| Compound | Symmetry | System | Theory | Remark | Result | measured |
|---|---|---|---|---|---|---|
| SrMg2Ir4Si4 | I-42m, No. 121 | uniaxial strain ∥ [100]: -2% | SCAN | - | near-Fermi-level density of states (DOS, window half-width ≈ 0.4 eV) 0.385 states/eV per atom | - |
| C18H22As2O4 | P-1, No. 2 | - | HSE06+D3 | - | theoretical Eg (direct) 3.637 eV | - |
| bcc Cr | - | strained +6.75% in shear between [001] and [110] | LDA | - | theoretical band-gap energy 0.00 eV | unstrained Cr (bcc, Im-3m): band gap = 0 eV (a metal, no gap) |
| SiO2 | P6322, No. 182 | uniaxial strain ∥ [0001]: -1.6% | PBEsol | - | theoretical band-gap energy 5.49 eV | SiO2 (P3221): optical gap = 8.5 eV (the onset of absorption, not the exciton's peak, at 80 K, by optical absorption, on a single crystal) |
| ZrPd3Si5 | Imm2 | - | MACE-MPA-0 (machine-learned potential) | - | formation energy per atom -0.34 eV atom⁻¹ | - |
| ScTaPt4Ga2 | P-6m2, No. 187 | P = 6 GPa | LDA | - | near-Fermi-level density of states (DOS, window half-width ≈ 0.2 eV) 0.447 states/eV per atom | - |
| LiLuS2 | R-3m, No. 166 | - | PBEsol | - | average volume per atom 18.7 Å³ per atom | - |
| RbKMg2BiSb | Pmm2, No. 25 | - | SevenNet-0 (machine-learned potential) | - | average volume per atom 35.7 Å³ per atom | - |
| Lu2IrCo | P4/mmm, No. 123 | P = 10 GPa | vdW-DF-cx | - | total magnetic moment per atom 0.06 Bohr magnetons per atom | - |
| Hf4MgGaN2 | P-6m2 | - | mBEEF | - | average volume per atom 15.9 Å³ per atom | - |
| Zn2SbTi3O8 | R-3m | +1% biaxial strain in the (10-10) plane | r2SCAN | - | cell parameter along the c axis 16.41 angstrom; mass per unit volume 5.351 g/cm3; mean nearest-neighbor separation 2.041 angstrom; minimum first-shell distance around Sb 2.252 angstrom; distance from Sb to its farthest first-shell neighbor 2.258 angstrom; strain perpendicular to the (10-10) plane -0.939 % | - |
| C14 PuOs2 | - | - | PBEsol+SOC | - | near-Fermi-level density of states (DOS, window half-width ≈ 0.4 eV) 1.926 states/eV per atom; maximum atom-resolved spin moment 4.098 Bohr magnetons; largest orbital moment magnitude on any atom 2.344 Bohr magnetons | - |
| V4CrMn | P4/mmm, No. 123 | +2.4% (100) biaxial strain | MN12-SX | - | theoretical band-gap energy 0.00 eV | - |
| C2H7N3Se2 | P-1 | - | rVV10 | without LO-TO splitting | highest optical phonon frequency at Γ 3149 1/cm | - |
| H2V2O5 | C2/m | -2.4% biaxial strain in the (001) plane | PBEsol | - | total magnetic moment per atom 0.20 Bohr magnetons per atom | - |
| GaAl3BN5 | Cm, No. 8 | - | r2SCAN | doubtful | hole conductivity effective mass (directional harmonic mean) 0.666 m_0 | - |
| Hf3S2SeTe3 | R3 | - | r2SCAN | doubtful: the gap is so narrow that the bands may be crossed or inverted | theoretical Eg (direct) 0.868 eV | - |
| WGaBr6 | F-43m, No. 216 | - | PET-MAD-S 1.6 (machine-learned potential) | without LO-TO splitting | highest optical phonon frequency at Γ 236 1/cm | - |
| InGeSb | R3m, No. 160 | - | PET-OMat-S (machine-learned potential) | - | elastic tensor component C44 11.40 GPa; νH 0.305; isotropic aggregate VP 2.635 km/s; polycrystalline shear wave velocity 1.397 km/s; elastic Debye temperature θD 150.4 K | - |
| Y4ZnPdAu2Al8 | Cm | -3% uniaxial strain along [001] | r2SCAN | - | near-Fermi-level density of states (DOS, window half-width ≈ 0.4 eV) 0.327 states/eV per atom; elastic strain energy 8.971 meV per atom; axial stress under uniaxial loading (tensile positive) -5.169 GPa | - |
| Pd5Cu | Cmmm | -0.75% biaxial strain in the (001) plane | MEAM (force field) | - | elastic strain energy 0.696 meV per atom; half-trace of the in-plane stress tensor (compression negative) -1.072 GPa | - |
| Pd2CuSn4 | R-3m | +2% biaxial strain in the (11-20) plane | WC | - | average volume per atom 21.1 Å³ per atom | - |
| TaNb6WC4 | P3m1, No. 156 | -0.5% (0001) biaxial strain | r2SCAN | - | average volume per atom 13.8 Å³ per atom | - |
| MgS | P42/mnm, No. 136 | - | r2SCAN+D3(BJ) | - | theoretical band-gap energy 4.08 eV | - |
| In2GaN3 | P3m1 | on the lattice of In2AlN3 | r2SCAN0 | - | theoretical band-gap energy 2.08 eV | - |
| UNi2B2C | I4/mmm, No. 139 | - | MACE-MPA-0 (machine-learned potential) | - | average volume per atom 10.7 Å³ per atom | - |
| Na2YBiO4 | P2/m | - | optB88-vdW | doubtful: it includes the strain energy of another functional's geometry | formation energy per atom -2.34 eV atom⁻¹ | - |
| ScTiHf2Pd12 | I4/mmm, No. 139 | - | PBEsol | - | average volume per atom 15.1 Å³ per atom | - |
| Ga2AlB2N5 | R3m, No. 160 | P = 6 GPa | r2SCAN | - | electron effective mass m* 0.42 m_0 | - |
| Ca3Sn2O7 | I4/mmm, No. 139 | - | PET-MAD-S 1.6 (machine-learned potential) | without LO-TO splitting | highest optical phonon frequency at Γ 774 1/cm | - |
| Bi3NbO7 | C2221, No. 20 | +2.4% (010) biaxial strain | r2SCAN | doubtful | hole conductivity effective mass (directional harmonic mean) 1.646 m_0 | - |
| Sn4SeS3 | Pm | - | HSE06 | - | theoretical Eg (direct) 0.931 eV | SnS0.75Se0.25 (alloy, orthorhombic, Pnma): smallest direct gap = 1.2 eV (film, UV-Vis transmission) |